Computed values

BaSrO2 (space group R-3m), (11-20) surface, 7.6 Å film
functional: vdW-DF-cx
remark: doubtful: it includes the strain energy of another functional's geometry
surface energy per unit area: 1.2 J/m2

Zr2TaRuO8 (space group Imm2, #44)
functional: PBEsol
largest single-site spin moment (m_max): 0.771 μB

InB2P2As (space group I-4m2), neutral Li interstitial, 30-atom cell
functional: PBEsol
maximum host-atom displacement: 0.151 Å

Y2C2IBr, Se substituting for Br in a sheet, 1 in 4
functional: LDA
remark: doubtful
vacuum work function: 4.4 eV

ordered Bi2Te1.5Se1.5, neutral Te_Se (3-fold site) in a sheet, 20-atom cell
functional: HSE06
remark: doubtful
IP: 6.0 eV

ordered Ge0.25Si0.75O2 (space group P2/m, #10), neutral Va_Si (site 1 of 2), 48-atom cell
functional: HSE06
remark: doubtful: the step to a band edge, which was taken from another method's bands, may not hold here
theoretical largest energy gap near the Fermi level: 4.642 eV
theoretical E_LUMO − E_HOMO: 0.507 eV

ReWMo2P4I4 (space group Pm, #6)
functional: optB86b-vdW
remark: doubtful: the cell and its end members may not have kept one structure
enthalpy of mixing ΔH_mix from the Pmc21 end members WMoP2I2 and ReMoP2I2: -1.497 meV per atom

Al3AsSb2 (space group Imm2, #44)
functional: LDA
formation energy per atom: -0.2 eV per atom

(010) ZrO2 surface (space group Pnma, #62), 4.0 Å film
functional: HSE06
theoretical minimum direct band gap: 6.188 eV
experimental value: bulk ZrO2 (monoclinic, P21/c): smallest direct gap 5.3 eV (electron energy loss spectroscopy)

MgPbO2 (space group P4/nmm, #129), neutral Va_Pb, 32-atom cell, from the pure elements
functional: r2SCAN
remark: doubtful: it includes the strain energy of another functional's geometry
E_form: 4.9 eV

(010) Sn2SiGe3 surface (space group Cm, #8), 4.3 Å film, hydrogen-capped
functional: PBEsol
remark: doubtful: it includes the strain energy of another functional's geometry
E_surf with the bulk solid and H2 molecules as reference states: 0.338 J/m2

Ge2Si9C (space group P3m1, #156), Bi_Ge (next to 3 C and 1 Si), 1 in 6
functional: LAK
remark: doubtful: the average over energy may be far from the value at the Fermi level itself, and can even change the other way
D(E) averaged from about 0.4 eV below to about 0.4 eV above E_F: 0.094 states/eV per atom

NiCu (space group P-6m2)
functional: SevenNet-l3i5 (machine-learned potential)
formation energy per atom: 0.0 eV per atom

Mg3ZnO4 (space group P4/mmm), (110) surface, 4.2 Å film
functional: PBEsol
IP: 4.9 eV

chalcopyrite LiInSe2 (space group I-42d)
functional: LDA
remark: doubtful: it includes the strain energy of another functional's geometry
formation energy per atom: -0.8 eV per atom

NaCl
functional: PBE+D4
theoretical minimum direct band gap: 5.135 eV
experimental value: band gap 8.5 eV (NaCl structure, approximate value)

zinc-blende GaP (space group F-43m), (110) surface, 21.1 Å film
functional: r2SCAN
CBM depth below vacuum: 4.2 eV
experimental value: electron affinity 3.45 eV (single crystal, (110) face, cleaved surface, approximate preliminary value, photoemission)

Cd3Br4Cl2 (space group P-1, #2), 2D form, 2 layers
functional: rev-vdW-DF2
cleavage energy: 0.2 J/m2

(11-20) hcp Y surface (space group P6_3/mmc, #194), 5.4 Å film
functional: r2SCAN
D(E) averaged from about 0.2 eV below to about 0.2 eV above E_F: 1.905 states/eV per atom

ordered PtS0.5Se1.5 (space group P3m1, #156)
functional: PBE+D3(BJ)
lattice parameter a: 3.724 Å
lattice constant c: 9.513 Å

wurtzite ZnO (space group P63mc), (10-10) surface, 8.4 Å film
functional: LDA
remark: doubtful: it includes the strain energy of another functional's geometry
surface energy per unit area: 1.1 J/m2

(110) MgHf2N3I surface (space group P4/mmm, #123), 11.2 Å film
functional: PBEsol
remark: doubtful: it includes the strain energy of another functional's geometry
surface energy per unit area: 0.8 J/m2

pyrite-type PtSb2 (space group Pa-3), (111) surface, 7.5 Å film
functional: r2SCAN
theoretical E_gap: 0.0 eV
experimental value: bulk PtSb2 (pyrite, Pa-3): band gap 0.11 eV (little temperature dependence up to room temperature)

TaN (space group P-6m2, #187), W_Ta, under -2.4% of biaxial strain in the (0001) plane, 1 in 18
functional: PBEsol
D(E) averaged from about 0.4 eV below to about 0.4 eV above E_F: 0.072 states/eV per atom

C49 HfSi2, neutral Va_Si (next to 6 Hf and 2 Si), 30-atom cell
functional: r2SCAN
average outward breathing displacement of the defect's nearest neighbours: -0.051 Å
maximum host-atom displacement: 0.300 Å

PtAl (space group P4/mmm), (101) surface, 12.8 Å film
functional: LDA
D(E) averaged from about 0.2 eV below to about 0.2 eV above E_F: 0.281 states/eV per atom

(11-20) PbCdSSe surface (space group R3m, #160), 4.2 Å film
functional: PBE0@PBE
IP: 6.2 eV

stishovite (SiO2), (100) surface, 6.4 Å film
functional: PBE
IP: 8.7 eV
experimental value: SiO2 (amorphous): ionisation energy 9.4 eV

ordered Ga0.5Al0.5N (space group P3m1, #156), neutral Va_N (next to 3 Al and 1 Ga), 32-atom cell, from the pure elements
functional: PET-OMat-S+D3(BJ) (machine-learned potential)
E_form: 4.4 eV

(11-20) ordered In0.2Ga0.4Al0.4P surface (space group R3m, #160), 3.9 Å film
functional: PBEsol
average nearest-neighbour interatomic distance: 2.312 Å
slab thickness d between the centres of the outermost atoms: 2.723 Å
min. internuclear distance: 2.279 Å

Ac (space group Fm-3m)
functional: PET-OMat-S (machine-learned potential)
cell volume per atom: 45 Å³ per atom

HfZr3O8 (space group C222)
functional: MACE-MPA-0 (machine-learned potential)
B_0: 156 GPa